Calculated properties

compound; space group; theory; remark; result; experiment
BaScAg2Sb4; P4mm; PET-OMAD-S (machine-learned potential); -; elastic constant C44 27.47 GPa; -
CoPtNi; I4mm; PET-OMat-S (machine-learned potential); -; "elastic constant C44 124.4 GPa; Poisson's ratio (Hill average) 0.283; longitudinal speed of sound in a polycrystal 4.830 km/s; transverse speed of sound in a polycrystal 2.658 km/s; elastic Debye temperature 379.1 K"; -
CsCl-type AuMg; -; GGA-PBE; -; "elastic constant C44 49.84 GPa; Poisson's ratio (Hill average) 0.339; longitudinal speed of sound in a polycrystal 3.465 km/s; transverse speed of sound in a polycrystal 1.712 km/s; elastic Debye temperature 218.2 K"; -
Mn6SSe4Te; P3m1; PET-OMat-S (machine-learned potential); -; "elastic constant C44 7.07 GPa; Poisson's ratio (Hill average) 0.377; longitudinal speed of sound in a polycrystal 3.748 km/s; transverse speed of sound in a polycrystal 1.665 km/s; elastic Debye temperature 188.1 K"; -
PbGe3; P3m1; PET-MAD-S 1.6 (machine-learned potential); -; elastic constant C44 22.12 GPa; -
AsSbSTe2; R3m; PET-OMat-S+D3(BJ) (machine-learned potential); -; elastic constant C44 24.14 GPa; -
RbSr3AsSe2; P4/mmm; PET-OMat-S (machine-learned potential); -; "elastic constant C44 11.20 GPa; Poisson's ratio (Hill average) 0.268; longitudinal speed of sound in a polycrystal 3.635 km/s; transverse speed of sound in a polycrystal 2.045 km/s; elastic Debye temperature 202.1 K"; -
D022 TiAl3; I4/mmm; EAM (force field); doubtful: it relaxed to a cell whose proportions differ from the given one's by over 8%; "elastic constant C44 62.21 GPa; Poisson's ratio (Hill average) 0.309; longitudinal speed of sound in a polycrystal 7.499 km/s; transverse speed of sound in a polycrystal 3.939 km/s; elastic Debye temperature 513.3 K"; C44 92 GPa (tetragonal, single crystal), Poisson's ratio 0.18, Debye temperature 681 K (single crystal, 295 K, from elastic constants, ultrasonic velocities)
Ga3Al2As4Sb; R3m; PET-OMat-S (machine-learned potential); -; "elastic constant C44 32.48 GPa; Poisson's ratio (Hill average) 0.244; Vickers hardness (empirical estimate) 5.504 GPa; longitudinal speed of sound in a polycrystal 4.856 km/s; transverse speed of sound in a polycrystal 2.825 km/s; elastic Debye temperature 319.6 K"; -
rocksalt scandium monosulfide; -; optB88-vdW; -; "elastic constant C44 36.02 GPa; Poisson's ratio (Hill average) 0.265; longitudinal speed of sound in a polycrystal 7.090 km/s; transverse speed of sound in a polycrystal 4.007 km/s; elastic Debye temperature 508.1 K"; -
CoCu2; I4/mmm; MEAM (force field); -; "elastic constant C44 79.16 GPa; Poisson's ratio (Hill average) 0.328; longitudinal speed of sound in a polycrystal 5.238 km/s; transverse speed of sound in a polycrystal 2.651 km/s; elastic Debye temperature 390.0 K"; -
CdZnTe2; P3m1; PET-OMAD-S (machine-learned potential); -; "elastic constant C44 15.22 GPa; Poisson's ratio (Hill average) 0.323; longitudinal speed of sound in a polycrystal 3.378 km/s; transverse speed of sound in a polycrystal 1.728 km/s; elastic Debye temperature 183.3 K"; -
Ba2SnO4 (barium orthostannate); I4/mmm; CHGNet 0.3.0 (machine-learned potential); -; "elastic constant C44 32.79 GPa; Poisson's ratio (Hill average) 0.308; longitudinal speed of sound in a polycrystal 4.758 km/s; transverse speed of sound in a polycrystal 2.507 km/s; elastic Debye temperature 324.0 K"; -
Co2AgCu; P-6m2; EAM (force field); -; "elastic constant C44 41.31 GPa; Poisson's ratio (Hill average) 0.357; longitudinal speed of sound in a polycrystal 4.655 km/s; transverse speed of sound in a polycrystal 2.194 km/s; elastic Debye temperature 312.4 K"; -
Mn3Ru3In2C2; P-4m2; MACE-MPA-0 (machine-learned potential); -; elastic constant C44 72.33 GPa; -
SrFe2SnO6; P4/mmm; PET-OMat-S (machine-learned potential); -; elastic constant C44 80.02 GPa; -